Calculated properties

According to HSE06@PBE, Zn2Cd2S3Se [P3m1] (+0.5% uniaxial deformation along [0001]) has a calculated band gap Eg of 2.16 eV. According to PBE0@PBE, NbO2F (niobium dioxyfluoride) [P4/mmm] has a calculated band gap Eg of 3.66 eV. When NbO2F (alloy, Pm-3m) is measured, the band gap is 3.29 eV (UV-vis diffuse reflectance). At the HSE06 level, InGaBP3 [P3m1] shows a calculated band gap Eg of 0.88 eV. According to HSE06@PBE, AuLiI4 [P21/c] (under biaxial strain of +1.5% in the (001) plane, other dimensions fixed) has a calculated band gap Eg of 1.00 eV. At the PBEsol level, Zn2AuPd4Hf [R-3m] shows a calculated band gap Eg of 0.00 eV. According to PBEsol, Al4P2AsSb [Pmm2] (uniaxial strain ∥ [010]: +2%, transverse dimensions constant) has a calculated band gap Eg of 0.45 eV. According to r2SCANh, cuprite cuprous oxide (at a pressure of 6 GPa) has a calculated band gap Eg of 1.80 eV. Experimentally, Cu2O (Pn-3m) at ambient pressure has a band gap of 2.1 eV (direct). According to LAK, Ti7C3N4 [I4mm] has a calculated band gap Eg of 0.00 eV. At the HSE06@PBE level, NbTaK2O6 [Pm] (+4.5% uniaxial deformation along [001]) shows a calculated band gap Eg of 3.62 eV. When unstrained KTa0.5Nb0.5O3 (alloy) is measured, the band gap is 3.6 eV. According to LDA (VWN), ZrHf2Lu [Pmm2] has a calculated band gap Eg of 0.00 eV. At the PBEsol level, MnCd3O4 [Pm-3m] shows a calculated band gap Eg of 0.00 eV. At the GW (G0W0 from PBEsol) level, Al2In2As2SbP [Pm] shows a calculated band gap Eg of 0.80 eV. According to HSE06, Al2BiYO6 [R32] has a calculated band gap Eg of 3.71 eV. At the PBE level, ZrHfAs3Se [P4mm] ((110) in-plane biaxial strain of +1%) shows a calculated band gap Eg of 0.00 eV. According to GW (G0W0 from PBE), h-ScN [P63/mmc] has a calculated band gap Eg of 1.55 eV. When ScN (rock salt, Fm-3m) is measured, the band gap is 1.2 eV (ARPES). According to PBEsol, CrTiB3 [Cmcm] has a calculated band gap Eg of 0.00 eV.